compound, symmetry, case, functional, calculated smallest direct gap [eV], experimental value
InCu3O2, P2, +3.6% biaxial strain in the (001) plane, B3LYP, 1.052, -
Li2CuSb, F-43m, -1% biaxial strain in the (001) plane, HSE, 2.087, -
Li7TaO6, R3, -, revPBE, 4.679, -
SnSiO4, Cmmm, on the lattice of GeSiO4, LDA (VWN), 3.908, -
ZnSnF6, Pm, -, HSE06@PBE, 4.087, -
MoSSe, -, "free-standing 2D crystal, +2% uniaxial strain in its plane, at right angles to a shortest lattice vector, other dimensions held", GFN1-xTB (tight binding), 1.260, -
Cd2SSe, P3m1, +0.8% biaxial strain in the (10-10) plane, GGA-PBE, 0.576, -
Ba2TiSnO6, Amm2, "+2.4% uniaxial strain along [001], other dimensions held", GGA-PBEsol, 2.484, -
La2LuAlO6, C2/m, "+1.6% uniaxial strain along [001], other dimensions held", LDA, 3.833, -
beta-Zn2V2O7, C2/m, at 3 GPa, GLLB-SC, 3.582, -
Ge3N4, I-43d, -, r²SCAN+rVV10, 2.311, -
cubic SrTiO3, -, -, HSE, 3.583, "smallest direct gap = 3.77 eV (cubic perovskite, single crystal, 300 K, spectroscopic ellipsometry)"
GeTiO4, Pmn2_1, on the lattice of GeSiO4, GGA-PBEsol, 2.294, -
Sb2STe2, -, "sheet, +2.4% biaxial strain in its plane", PBE0@PBE, 1.979, -
SnSe2, -, free-standing 2D crystal, HSE, 1.873, -
SrAl2HfO6, Imm2, "-4.5% uniaxial strain along [100], other dimensions held", HSE06@PBE, 5.981, -
Si5GeN8, Pm, +0.75% uniaxial strain along [100], GGA-PBEsol, 4.140, -
B1 PbTe, -, -0.5% biaxial strain in the (001) plane, PBE0@PBE, 1.558, "unstrained PbTe (rocksalt, Fm-3m): smallest direct gap = 0.32 eV (300 K)"
Ge8SSe7, Cm, -2.25% uniaxial strain along [010], HSE06@PBE, 1.381, -
W3MoS5Se3, Pm, at 4 GPa, GFN1-xTB (tight binding), 1.503, -
GeSiN2O, Cm, -1.5% biaxial strain in the (001) plane, GLLB-SC, 6.148, -
In2GaP3, P3m1, -, LAK, 1.447, -
Si2N2O, Cmc2_1, -, mBJ, 6.778, -
InAlO3, Cm, -, HSE06@PBE, 3.726, -